{"compound": "elpasolite cesium silver bismuth bromide", "experiment": "highest zone-centre phonon 177 cm⁻¹ (by Raman spectroscopy, on a single crystal)", "method": "vdW-DF3-opt2", "remark": "without LO-TO splitting", "highest zone-center phonon frequency [cm-1]": 176}
{"compound": "Li₂GeO₃ (lithium metagermanate)", "space_group": "Cmc2₁, #36", "method": "rev-vdW-DF2", "remark": "without LO-TO splitting", "highest zone-center phonon frequency [cm-1]": 779}
{"compound": "monoclinic magnesium tungstate", "experiment": "highest zone-centre phonon 916.8 cm⁻¹ (wolframite, single crystal, Raman scattering)", "method": "HSE", "remark": "without LO-TO splitting", "highest zone-center phonon frequency [cm-1]": 941}
{"compound": "rock-salt LaS", "space_group": "Fm-3m", "method": "rev-vdW-DF2", "remark": "without LO-TO splitting", "highest zone-center phonon frequency [cm-1]": 264}
{"compound": "rhombohedral antimony telluride", "experiment": "highest zone-centre phonon 165 cm⁻¹ (rhombohedral, Raman spectroscopy)", "method": "OFR2", "remark": "without LO-TO splitting", "highest zone-center phonon frequency [cm-1]": 172}
{"compound": "alpha-tin", "experiment": "Sn (diamond cubic (alpha-Sn), Fd-3m): highest zone-centre phonon 198 cm⁻¹ (film, 300 K, Raman spectroscopy)", "method": "vdW-DF3-opt2", "remark": "without LO-TO splitting", "highest zone-center phonon frequency [cm-1]": 176}
{"compound": "GaP (gallium phosphide)", "experiment": "highest zone-centre phonon 366 cm⁻¹ (300 K, infrared reflectivity)", "method": "PET-OMAD, harmonic, on a structure that the potential relaxed and DFT didn't", "remark": "without LO-TO splitting", "highest zone-center phonon frequency [cm-1]": 347}
{"compound": "zircon-type scandium phosphate", "method": "GGA-PBE", "remark": "without LO-TO splitting", "highest zone-center phonon frequency [cm-1]": 1033}
{"compound": "211 MAX phase Ti₂AlC", "method": "r2SCAN+D3", "remark": "without LO-TO splitting", "highest zone-center phonon frequency [cm-1]": 661}
{"compound": "corundum-type Mg₄Ta₂O₉", "experiment": "highest zone-centre phonon 823 cm⁻¹ (powder, 84 K, Raman scattering)", "method": "BEEF-vdW", "remark": "without LO-TO splitting", "highest zone-center phonon frequency [cm-1]": 788}
{"compound": "scheelite-type calcium molybdate", "space_group": "I4₁/a, #88", "experiment": "highest zone-centre phonon 877 cm⁻¹ (Raman spectroscopy)", "method": "SCAN", "remark": "without LO-TO splitting", "highest zone-center phonon frequency [cm-1]": 897}
{"compound": "tetragonal sodium thioantimonate", "space_group": "P4̄2₁c, #114", "method": "HSE06+D3", "remark": "without LO-TO splitting", "highest zone-center phonon frequency [cm-1]": 412}